Simulation summary

| Crystal | Symmetry | experiment | Theory | ΔEf [eV/atom] |
|---|---|---|---|---|
| monoclinic Na₂Cr(AsO₄)(CO₃) | P2₁/m | - | r²SCAN+U | -1.9 |
| tetragonal Mg₂TiRh₄Ga | P4/mmm | - | DFT (r2SCAN) | -0.8 |
| K2NiRh2Se6 | C2/m | - | DFT (r2SCAN) | -0.7 |
| Sc2Co4Ga3 | Cmce | - | DFT (r2SCAN) | -0.3 |
| tetragonal Ti₅NbPt₂ | P4̄m2 | - | DFT (r2SCAN) | -0.7 |
| monoclinic Cs₅RbCl₆ | C2/m | - | r²SCAN+rVV10 | -2.3 |
| trigonal LiInHfBr₆ | P3̄1c | - | r²SCAN+rVV10 | -1.4 |
| Pd2Pt4Au | C2/m | - | DFT (r2SCAN) | 0.0 |
| hexagonal Mg₂MoB₆ | P6/mmm | - | DFT (r2SCAN) | -0.3 |
| Mg4PdIn | I4/mcm | - | DFT (r2SCAN) | -0.3 |
| triclinic NaPH | P1 | - | DFT (r2SCAN) | -0.3 |
| orthorhombic Mg₃HfPt₄ | Pmma | - | DFT (r2SCAN) | -1.0 |
| C18H26N2O20Yb2 | P-1 | - | r²SCAN+rVV10 | -0.9 |
| KCr5Se8 | C2/m | - | DFT (r2SCAN) | -1.0 |
| triclinic Ta₅Nb₄Au₂ | P1̄ | - | DFT (r2SCAN) | 0.0 |
| C15 TiFe₂ | Fd3̄m | TiFe2 (P63/mmc): formation enthalpy = -81.6 kJ/mol (298 K, solution calorimetry in liquid Al) | DFT (r2SCAN) | -0.2 |